Q: What does DFT (r2SCAN) give for NaInH4 (sodium indium hydride) [Cmcm, no. 63]?
A: The lattice constant a is 7.322 Å, the lattice constant b is 6.773 Å, the lattice constant c is 7.231 Å, the density is 2.627 g/cm³, the mean distance to the nearest neighbour is 1.849 Å and the mean distance from In to its 4 nearest neighbours is 1.768 Å.

Task: estimate the DFT (r2SCAN) result for CaAuAs (calcium gold arsenide) [Cmc2_1, no. 36] (remark: doubtful).
Answer: computed band gap 0.00 eV

Task: estimate the hybrid DFT (HSE06) result for NaGaAs (sodium gallium arsenide) [C2/m, no. 12] (-3% biaxial strain in the (001) plane).
Answer: computed smallest direct gap 1.208 eV, energy relative to the unstrained cell 10.86 meV/atom and mean in-plane stress, positive in tension -2.594 GPa

Q: What does WC give for AlBN2 [P-4m2] (at 2.5 GPa)?
A: The volume is 8.0 Å³/atom.

Q: What does MGGAC give for Ba3As3P3N8O6 [P1, no. 1]?
A: The mean electron effective mass is 0.58 m_e.

Q: What does PET-OMAD-S (machine-learned potential) give for Ca3AgAl3Sn2 [P-62m]?
A: The elastic constant C44 is 45.23 GPa, the Poisson's ratio (Hill average) is 0.229, the longitudinal speed of sound in a polycrystal is 4.760 km/s, the transverse speed of sound in a polycrystal is 2.822 km/s and the elastic Debye temperature is 328.3 K.

Task: estimate the DFT (PBEsol) result for MnK2Cl4Br2 [I4/mmm, no. 139] (remark: doubtful).
Answer: hole mass (harmonic mean over directions) 1.175 m_e

Task: estimate the DFT (r2SCAN) result for In6P3AsSb2 [P3m1] (-1.5% uniaxial strain along [1-100]).
Answer: mean transverse strain 0.436 %

When unstrained MgTe (β, wurtzite, P63mc) is measured, the band gap is 3.49 eV (direct).
Task: estimate the hybrid DFT (HSE06) result for wurtzite MgTe (+3% shear strain between [11-20] and [1-100]).
Answer: computed band gap 3.23 eV

Q: What does r2SCAN+D3(BJ) give for InGa5Sb6 (indium gallium antimonide) [P3m1, no. 156]?
A: The volume is 29.4 Å³/atom.

Task: estimate the DFT (PBEsol) result for Ta2NbCN2 [Imm2].
Answer: computed band gap 0.00 eV

Q: What does hybrid DFT (HSE06) give for InCdAsS [R3m, no. 160]?
A: The computed band gap is 0.90 eV.

Task: estimate the rVV10 result for Cd6SSeTe4 [P3m1] (remark: without LO-TO splitting).
Answer: highest zone-center phonon frequency 175 cm-1

Q: What does HSE12s give for NbCo5 intermetallic [Cmmm, no. 65] (remark: doubtful: the cell isn't fully relaxed)?
A: The density of states within about 0.2 eV of the Fermi level is 0.424 states/eV per atom, the spin polarisation near the Fermi level is 4.73 % and the largest spin moment on one atom is 2.515 μB.

Experiment gives BaBiBS4 (C2/m) a volume of 24.76 Å³/atom (293 K, diffraction).
Task: estimate the DFT-LDA result for BaBiBS4 [C2/m].
Answer: volume 22.9 Å³/atom

Task: estimate the DFT (PBEsol) result for Sr2CrNbO6 (strontium chromium niobium oxide) [C2/m, no. 12] (+2% uniaxial strain along [010]) (remark: not the ground state).
Answer: lowest optical phonon at the zone centre (negative if imaginary) -37.40 cm⁻¹